monoclinic Sr3LaScN4 [#14] by r²SCAN -> calculated density 4.77 g/cm^3, energy relative to competing phases 48 meV per atom, E_coh per atom 4.77 eV atom⁻¹
EuPtTiTe5 [P21/m] by r²SCAN -> formation energy from the elements -0.88 eV atom⁻¹
orthorhombic VBO4 [#20] by HSE06 -> magnetization M 0.00 μB/atom
monoclinic SrCa2BiN3 [#11] by r²SCAN -> formation energy from the elements -0.83 eV atom⁻¹
orthorhombic RhGaSb2 [#64], non-spin-polarized by r2SCAN+rVV10 -> theoretical band-gap energy 0.00 eV
rhombohedral TiTaC2 [#166] by r²SCAN -> magnetization M 0.00 μB/atom
tetragonal MgNi15Ge4 [#123] by r²SCAN -> B0 199 GPa
Cu2MgSiS4 [Pmn21] by r²SCAN -> theoretical band-gap energy 2.22 eV [experimental value: band gap 3.2 eV (powder, UV/Vis/NIR diffuse reflectance)]
tetragonal TiVCrC (1 1 1) surface [#129] by r²SCAN -> surface formation energy 2.43 J m⁻²
tetragonal Co6Ni4Pd3Cu11 [#139] by r²SCAN -> formation energy from the elements -0.03 eV atom⁻¹
NaInO2 [R-3m] by G0W0 from HSE06 -> minimum direct energy gap Eg from HSE06-based G₀W₀ 4.76 eV, Eg^dir − Eg (HSE06+G0W0) 0.08 eV [experimental value: band gap 3.9 eV (rhombohedral delafossite, powder, diffuse reflectance spectroscopy)]
triclinic Mg2BeSi3N6 [#1] by r²SCAN -> mean sound velocity (Debye average) 7.11 km/s, fastest elastic wave speed in any crystal direction 11.22 km/s, min. single-crystal sound speed (all directions) 6.08 km/s, acoustic impedance Z (polycrystal) 34.8 MRayl, Cahill's glass limit of the phonon thermal conductivity at 300 K 1.71 W/(m K)
MgMn4Ge3 [Pnma] by r²SCAN -> calculated density 6.36 g/cm^3, energy relative to competing phases 53 meV per atom, E_coh per atom 3.46 eV atom⁻¹, N(EF) 0.41 per eV per atom
tetragonal LiCr4Se5 [#87] by r2SCAN+rVV10 -> formation energy from the elements -0.85 eV atom⁻¹
tetragonal gallium antimonate (GaSbO4) [#113] by r²SCAN -> calculated density 6.54 g/cm^3, energy relative to competing phases -102 meV per atom, E_coh per atom 4.55 eV atom⁻¹ [experimental value: GaSbO4 (tetragonal, P42/mnm): density 6.54 g/cm³ (powder, experimental density)]
CuZr2O5 [P-1] by r²SCAN -> theoretical band-gap energy 0.68 eV
monoclinic ZnAl3O5 [#11] by r²SCAN -> magnetization M 0.00 μB/atom
rhombohedral NiIn3O6 [#148] by r2SCAN+U -> volume 11.9 Å^3/atom
monoclinic NdInSiO5 [#14], non-spin-polarized by r²SCAN -> volume 12.7 Å^3/atom
cubic Sr2AlAsO6 [#225] by r²SCAN -> volume 10.7 Å^3/atom
tetragonal Co2BPSe6 [#102] by r2SCAN+rVV10 -> calculated density 4.70 g/cm^3, energy relative to competing phases 148 meV per atom, E_coh per atom 3.77 eV atom⁻¹
cubic Co3MnN4 [#215] by r²SCAN (remark: the magnetic order is undecided) -> magnetization M 0.23 μB/atom
monoclinic BiCuVO6 [#7] by r2SCAN+rVV10 -> calculated density 6.88 g/cm^3, energy relative to competing phases 198 meV per atom, E_coh per atom 4.63 eV atom⁻¹
orthorhombic SnTeO4 [#63] by r2SCAN+rVV10 -> volume 13.2 Å^3/atom